DFT results

We ran DD-r2SCANH on Fr<sub>2</sub>Na<sub>3</sub>Cl<sub>5</sub> in C2/m and found that its calculated band gap E<sub>g</sub> is 7.81 eV.

When AlPt2Ga in I4/mmm is calculated with DFT-PBEsol, the calculated band gap E<sub>g</sub> is 0.00 eV.

We ran DFT-r2SCAN on Li<sub>2</sub>SrSe<sub>2</sub> in P-3m1 and found that its E<sub>f</sub> is -1.81 eV per atom.

When Be<sub>2</sub>SnSiP<sub>4</sub> in I-4 is calculated with DFT-r2SCAN, the a-axis lattice constant is 5.260 Å, the c-axis lattice parameter is 10.54 Å, the ρ is 3.288 g/cm3 and the average nearest-neighbor distance is 2.230 Å.

When Ta<sub>2</sub>Pt in I4/mmm is calculated with DFT-r2SCAN, the E<sub>f</sub> is -0.46 eV per atom.

When Ba<sub>4</sub>AsI<sub>5</sub> in C2/m is calculated with DFT-HSE06, the ρ is 4.181 g/cm3, the average nearest-neighbor distance is 3.398 Å, the a-axis lattice constant is 21.59 Å, the lattice parameter b is 4.974 Å, the c-axis lattice parameter is 9.694 Å and the lattice parameter β (conventional cell) is 106.2 degrees.

When SrLiSb in P-6m2 is calculated with HISS+SOC, the calculated band gap E<sub>g</sub> is 0.77 eV.

We ran r2SCAN+D4 on InGaSSe in R3m (-2% biaxial strain in the (0001) plane) and found that its elastic strain energy is 7.084 meV per atom and its mean in-plane stress (negative in compression) is -2.303 GPa.

When BeCu<sub>2</sub>SnSeS<sub>3</sub> in P1 is calculated with DFT-r2SCAN (remark: without LO-TO splitting), the ω<sub>max</sub>(Γ) is 502 cm^-1.

When Sr<sub>3</sub>Hf<sub>2</sub>PbO<sub>9</sub> in P-3m1 is calculated with TM, the calculated band gap E<sub>g</sub> is 3.27 eV.

When InGa2AlSb4 in P-42m is calculated with DD-r2SCANH, the calculated band gap E<sub>g</sub> is 0.80 eV.

We ran DFT-HSE06 on Sc<sub>3</sub>Al<sub>2</sub>N<sub>5</sub> in R-3m (+2% biaxial strain in the (0001) plane) (remark: without LO-TO splitting) and found that its ω<sub>max</sub>(Γ) is 748 cm^-1.

When Sr3BAsO3 in P63/mmc is calculated with PET-OMAD-S+D3(BJ) (machine-learned potential), the stiffness matrix element C44 is 33.51 GPa, the polycrystalline Poisson's ratio ν (Hill average) is 0.219, the polycrystalline P-wave velocity is 5.124 km/s, the polycrystalline transverse sound velocity is 3.072 km/s and the θ<sub>D</sub> from the mean sound velocity is 382.8 K.

When ScNi3Al4 in Im-3m is calculated with DFT (LDA), the V/N is 13.1 Å^3/atom.

When gallia (Ga<sub>2</sub>O<sub>3</sub>) in Pnma (on the lattice of Sc2O3) is calculated with DFT-PBEsol, the lowest optical-branch frequency at the BZ center (negative for an imaginary mode) is -190.5 cm^-1.

When AgZnAsO<sub>4</sub> in I-4 (+0.75% biaxial strain in the (001) plane) is calculated with DFT-r2SCAN, the calculated lowest direct bandgap is 2.055 eV.

We ran DFT (LDA) on AgCu<sub>6</sub>In in P-6m2 and found that its electronic DOS in a window of about ±0.2 eV centered on the Fermi energy is 0.230 states/eV per atom.

We ran DFT-PBEsol on InAsS<sub>4</sub> in I-4 and found that its θ<sub>D</sub> from the mean sound velocity is 193.3 K.

When NaTaN<sub>2</sub> in R-3m (at 2.5 GPa) is calculated with HSE06@PBE, the calculated band gap E<sub>g</sub> is 2.32 eV.

When MgZn<sub>4</sub>S<sub>4</sub>Se in R3m is calculated with DFT-r2SCAN, the a-axis lattice constant is 3.885 Å, the c-axis lattice parameter is 47.74 Å, the ρ is 3.936 g/cm3, the average nearest-neighbor distance is 2.357 Å, the d<sub>min</sub>(Zn–first shell) is 2.332 Å and the maximum first-shell Zn–neighbour separation r<sub>max</sub> is 2.448 Å.

In the lab, unstrained Ti3Cu4 (I4/mmm) shows an ordered moment of 0.17 μB (single crystal, for Ti, 5 K, single-crystal neutron diffraction). We ran r2SCAN+D3(BJ)-ATM on Ti<sub>3</sub>Cu<sub>4</sub> in I4/mmm (-2% biaxial strain in the (001) plane) and found that its electronic DOS in a window of about ±0.2 eV centered on the Fermi energy is 0.413 states/eV per atom, its degree of spin polarisation around E<sub>F</sub> is -1.10 % and its largest local magnetic moment (spin contribution) is 0.421 μ_B.

We ran DFT (LDA) on VSi2I6 in C2/m and found that its E<sub>f</sub> is -0.56 eV per atom.

When AgZnVS<sub>2</sub>O<sub>2</sub> in C2 is calculated with DFT-PBEsol (remark: doubtful), the G<sub>H</sub> is 8.31 GPa, the VRH Young's modulus is 21.24 GPa, the polycrystalline Poisson's ratio ν (Hill average) is 0.278, the polycrystalline P-wave velocity is 2.573 km/s, the polycrystalline transverse sound velocity is 1.426 km/s and the θ<sub>D</sub> from the mean sound velocity is 178.5 K.

We ran DFT (LDA) on CoRh<sub>4</sub>Al<sub>5</sub> in P4/m and found that its electronic DOS in a window of about ±0.2 eV centered on the Fermi energy is 0.330 states/eV per atom.